We ran r²SCAN+rVV10 with HSE06 band edges on Cd-site In in tetragonal ordered Mg$_{0.5}$Cd$_{0.5}$Se in P$\bar{4}$m2, No. 115 (under the most favorable growth conditions for the defect) (remark: further charges may be stable) and found that its midgap formation energy is -0.27 eV.
When N on O's site in SrZn2O3 in Immm (site 4j at 0.5 0 0.2, in the growth that favours it most) is calculated with r²SCAN with HSE06 band edges, the midgap formation energy is 2.19 eV.
When 3R-silver aluminium oxide is calculated with DFT-r2SCAN, the cell volume per atom is 11.0 Å³/atom. In the lab, AgAlO2 (P63/mmc) shows a volume of 11.09 Å³/atom (diffraction).
We ran DFT-HSE06 on Ca-site Ho in trigonal CaZn$_{2}$Sb$_{2}$ in P$\bar{3}$m1, No. 164 (remark: further charges may be stable; 4f levels left out) and found that its (+1/0) donor level above the valence band is 0.50 eV and its (+1/0) donor level below the conduction band is 0.00 eV.
When O-site Cl in monoclinic YBS$_{3}$O$_{12}$ in C2/c, No. 15 (Wyckoff site 8f, x = 0.15, y = 0.15, z = 0.32, optimal growth conditions for forming this defect) is calculated with r²SCAN with HSE06 band edges (remark: further charges may be stable), the midgap formation energy is 2.38 eV.
We ran r²SCAN with HSE06 band edges on a Ti vacancy in monoclinic PbTi$_{3}$O$_{7}$ in P2$_{1}$/m, No. 11 (2e (0.25, 0.25, 0.66)) (remark: further charges may be stable) and found that its free-to-bound emission linewidth at 300 K (electron capture in charge state -2) is 0.69 eV.
We ran r²SCAN+rVV10 with HSE06 band edges on P on S's site in InSiS3 in C2/m (site 4i at 0.31 0 0.11) and found that its (+3/+1) transition level above the valence band is 0.15 eV, its (+3/+1) transition level below the conduction band is 2.14 eV, its (+1/0) donor level above the valence band is 0.83 eV, its (+1/0) donor level below the conduction band is 1.46 eV, its (0/−1) acceptor level above the valence band is 0.95 eV and its (0/−1) acceptor level below the conduction band is 1.33 eV.
When a dilute B solute on N's site in MoN in P63/mmc is calculated with DFT-r2SCAN (remark: with a chemical potential of -1.09 eV for the replaced atom), the impurity solution energy relative to its pure element is -0.98 eV.